| formula | symmetry | case | functional | remark | result | experiment |
|---|---|---|---|---|---|---|
| Zn4Hf3SnO12 | P-1 | - | MACE-MPA-0 (machine-learned potential) | doubtful: the cell and its end members may not have kept one structure | energy of mixing from ZnHfO3 and ZnSnO3 in the Pnma structure 1.304 meV/atom | - |
| TaNb4Se2S2 | C2/m, no. 12 | neutral tantalum-on-selenium antisite, 27-atom cell, μi = μi(pure element) | GGA-PBEsol | - | formation energy 4.00 eV | - |
| Ruddlesden-Popper Ba2ZrO4 | - | - | HSE | - | volume 16.8 Å³/atom | volume = 17.16 Å³/atom (diffraction) |
| NaSO2 (001) surface | P2/c, no. 13 | 5.8 Å slab | DFT-LDA | - | ionization potential 4.51 eV | - |